Compound & Symmetry & Theory & Calculated largest energy gap near the Fermi level [eV] & Calculated energy separation between the highest filled and lowest empty states [eV] & experiment \\
\hline
LiGe$_{2}$N$_{3}$ & Cmc2$_{1}$, orthorhombic & DFT-HSE06 & 4.378 & 4.378 & band gap = 3.9 eV (powder, diffuse reflectance) \\
ScGaAlN$_{3}$ & P3m1, trigonal & B3LYP & 4.234 & 4.234 & - \\